{"formula": "cubic Ba₂ZrPdO₆", "sg": "Fm3̄m, #225", "case": "neutral oxygen vacancy, 40-atom supercell, elemental reference states", "xc": "vdW-DF2", "remark": "doubtful: it includes the strain energy of another functional's geometry", "formation energy E_f [eV]": 2.64}
{"formula": "tetragonal EuRu₂Si₂", "sg": "I4/mmm, #139", "xc": "SevenNet-l3i5 (machine-learned potential)", "incompressibility [GPa]": 123}
{"formula": "Co2WSi2", "sg": "I4/mmm", "case": "(100) surface, 3.5 Å film", "xc": "DFT-r2SCAN", "total magnetic moment per atom [μB per atom]": 0.59}
{"formula": "trigonal Na₂TiF₆ (sodium hexafluorotitanate)", "sg": "P3̄1m, #162", "xc": "MS1", "atomic volume [A^3/atom]": 13.0, "measured": "Na2TiF6 (P-3m1): volume 13.93 Å³/atom (diffraction)"}
{"formula": "cubic ZrCo₂Zn", "sg": "Fm3̄m, #225", "case": "aluminum dopant on a cobalt site, 1 of 16 replaced", "xc": "optPBE-vdW", "ΔE_sub [eV]": 0.68}
{"formula": "rhombohedral Ta₄Nb₂Al₇", "sg": "R3m, #160", "xc": "SevenNet-l3i5 (machine-learned potential)", "G_Hill [GPa]": 55.86, "modulus of elasticity (Hill average) [GPa]": 150.1, "highest zone-center phonon frequency of the computed cell [cm⁻¹]": 596.5, "E_mix (ref. Ta₆Al₇ and Nb₆Al₇, both R3̄m) [meV per atom]": -5.044, "νH": 0.344, "longitudinal wave speed cL in a polycrystal [km/s]": 5.249}
{"formula": "K2NiO2", "sg": "I4/mmm", "case": "(110) surface, 8.3 Å film", "xc": "DFT-PBEsol", "total magnetic moment per atom [μB per atom]": 0.40}
{"formula": "trigonal MgPbSnSe₃", "sg": "P3m1, #156", "case": "neutral selenium vacancy (next to 3 Pb and 3 Sn), cell size N_atoms = 54", "xc": "evGW0@PBEsol", "calculated largest eigenvalue gap in the neighborhood of the Fermi level [eV]": 0.673, "calculated highest occupied to lowest unoccupied eigenvalue gap [eV]": 0.673}
{"formula": "hexagonal TaCo₆Ge₆", "sg": "P6/mmm, #191", "case": "(101̄1) facet, film thickness 3.7 Å", "xc": "DFT-HSE06", "calculated band gap [eV]": 0.00}
{"formula": "cubic ZrSe₂ (zirconium diselenide)", "sg": "Fd3̄m, #227", "xc": "PET-OMAD-S (machine-learned potential)", "ΔEf [eV per atom]": -1.34}
{"formula": "trigonal Hf₃TaAl₂C₂", "sg": "P3m1, #156", "case": "yttrium dopant on a hafnium site (site 2 of 3), 1 of 12 replaced", "xc": "DFT-r2SCAN", "ΔE_sub [eV]": 1.37}
{"formula": "MgSc3Au2", "sg": "P4/mmm", "case": "neutral Sc vacancy (13-fold site), 54-atom cell, from the pure elements", "xc": "rMS-RPBEl", "remark": "doubtful: it includes the strain energy of another functional's geometry", "formation energy E_f [eV]": 1.24}
{"formula": "tetragonal ScFeSi", "sg": "P4/nmm, #129", "case": "neutral scandium self-interstitial, 24-atom supercell, elemental reference states", "xc": "DFT-PBEsol", "formation energy E_f [eV]": 2.38}
{"formula": "monoclinic MgSiPAs", "sg": "Cc, #9", "case": "(010) facet, film thickness 8.3 Å", "xc": "SCAN", "valence band maximum below the vacuum level [eV]": 5.38}
{"formula": "tetragonal La₂Pd₄Ge₃As", "sg": "P4mm, #99", "case": "neutral arsenic-on-germanium antisite (site 3 of 3), 30-atom supercell, elemental reference states", "xc": "PET-OMAD-S (machine-learned potential)", "formation energy E_f [eV]": -0.08}
{"formula": "hexagonal V₃C₂Si", "sg": "P6₃/mmc, #194", "case": "aluminum dopant on a silicon site, 1 of 8 replaced", "xc": "DFT-r2SCAN", "unit-cell edge length a [Å]": 2.915, "unit cell dimension c [Å]": 17.10, "mean dopant-site bond length (CN = 6) [Å]": 2.636, "atomic volume change ΔΩ/Ω0 [%]": 0.371}
{"formula": "CaAs2", "sg": "Pnma", "case": "(010) surface, 7.6 Å film", "xc": "mTASK", "CBM depth below vacuum [eV]": 2.05}
{"formula": "orthorhombic ordered Hg₀.₂Zn₀.₈Te", "sg": "Imm2, #44", "xc": "DFT-PBEsol", "ΔEf [eV per atom]": -0.34}
{"formula": "tetragonal CsRbCa₂As₂", "sg": "P4mm, #99", "xc": "DD-RSH-CAM", "calculated band gap [eV]": 2.22}
{"formula": "trigonal ZrTa₂Pt₂Se₁₀", "sg": "P3m1, #156", "case": "neutral tantalum vacancy (site 2 of 2), cell size N_atoms = 45", "xc": "rVV10", "DOS within ~0.4 eV of EF [states/eV per atom]": 0.352}
{"formula": "rhombohedral SrNiAl₂", "sg": "R3̄m, #166", "case": "(112̄0) facet, film thickness 12.5 Å", "xc": "DFT-r2SCAN", "vacuum work function [eV]": 3.48}
{"formula": "ZrPtGe", "sg": "Pnma", "case": "(001) surface, 3.8 Å film", "xc": "DFT (LDA)", "vacuum work function [eV]": 4.00}
{"formula": "NiAs-type titanium monoselenide", "case": "manganese dopant on a titanium site, 1 of 18 replaced", "xc": "DFT-r2SCAN", "DOS within ~0.4 eV of EF [states/eV per atom]": 0.692, "electron spin polarization in an energy window around EF [%]": -1.89, "total spin magnetic moment of the cell [Bohr magnetons]": 1.984, "largest on-site spin moment [Bohr magnetons]": 4.293}
{"formula": "Ti3VC2", "sg": "P63/mmc", "case": "W substituting for V, 1 in 8", "xc": "DFT-r2SCAN", "remark": "doubtful", "electron spin polarization in an energy window around EF [%]": 10.24, "total spin magnetic moment of the cell [Bohr magnetons]": 9.693, "largest on-site spin moment [Bohr magnetons]": 2.692}